rock-salt potassium iodide, -1.5% strain applied along the [110] axis; LDA; computed VBM–CBM gap: 3.7 eV; vs measured: unstrained KI (rocksalt, Fm-3m): band gap 6.2 eV
wurtzite boron nitride; PBEsol; computed VBM–CBM gap: 5.0 eV; vs measured: BN (phase not stated): band gap 6.4 eV (300 K, indirect)
CuAlO2 (cuprous aluminate) [R-3m]; PBEsol; computed VBM–CBM gap: 0.4 eV
ordered Sn0.1Si0.4Ge0.5 [I-4], +0.5% strain applied along the [001] axis; GLLB-SC; computed VBM–CBM gap: 0.9 eV
AlVC2 [P3m1]; SCAN; computed VBM–CBM gap: 0.0 eV
Ti3Zn [Pm-3m], on the lattice of Ti3Ag; PBEsol; computed VBM–CBM gap: 0.0 eV
Ru3HgC [Pm-3m], lattice fixed to that of Fe3HgC; LAK; computed VBM–CBM gap: 0.0 eV
WCrO6 [P4mm], lattice fixed to that of WMoO6; HSE06 (remark: doubtful: the gap is so narrow that the bands may be crossed or inverted); computed VBM–CBM gap: 0.1 eV
ScGaAl2N4 [P3m1]; HSE06; computed VBM–CBM gap: 4.1 eV
KNaZn2F6 [Fm-3m], -1.5% strain applied along the [001] axis; LAK; computed VBM–CBM gap: 4.2 eV
Sn2Pt2S7Se [P3m1], (0001) biaxial strain, ε = -2.25%; HSE06@PBE (remark: doubtful: the step to a band edge, which was taken from another method's bands, may not hold here); computed VBM–CBM gap: 1.2 eV
ZrPtS2Se2 [P-3m1]; r2SCAN+rVV10; computed VBM–CBM gap: 0.4 eV